First-principles data

compound	symmetry	system	theory	result	measured
Li2BaI4	P4/nbm	-	r2SCAN+rVV10	net magnetic moment μ 0.00 μB/atom	-
GaSb with Be impurities at 10^20.3 cm⁻³, grown at 600 °C under conditions corresponding to 0.7 on a scale from anion-poor (0) to anion-rich (1)	-	-	VASP (PBEsol)	log10 of the hole concentration in cm⁻³ 20.30; thermodynamic supersaturation -0.0492 eV	-
LuSI	Pmmn	-	HSE06	theoretical minimum vertical gap between the valence and conduction bands 3.39 eV	-
Ba3HfTi2O9	Cm	-	r2SCAN+rVV10	volume per atom 13.2 A^3/atom	-
Zr2ReCu	Fm-3m	(110) slab	r2SCAN+rVV10	surface energy σ 2.20 J/m^2	-
Na3AuPo2	R-3c	-	r2SCAN+rVV10	volume per atom 32.4 A^3/atom	-
Ca6AlSbO2	P4/mmm	(101) slab	r2SCAN	surface energy σ 0.90 J/m^2	-
Ca2Pd2Cd	Immm	(011) slab	r2SCAN	vacuum work function 3.43 eV	-
Ba6PdPt2Te	C2/m	-	r2SCAN+rVV10	volume per atom 43.6 A^3/atom	-
LaNiSbO6	P312	-	HSE06	theoretical minimum vertical gap between the valence and conduction bands 3.23 eV	-
LaRhS	P213	-	PBE	volume per atom 21.0 A^3/atom	-
full-Heusler Co2MnGe	-	-	r2SCAN	largest site-resolved magnetic moment 3.17 μ_B; magnetisation μ_0M 1.27 T; magnitude of the spin polarisation of the Fermi-level density of states 81 %; energy of the lowest non-ferromagnetic order relative to the ferromagnetic state 150 meV per magnetic atom	ordered moment = 3.25 μB (for Mn, XMCD), saturation magnetisation = 1.259 T (L21)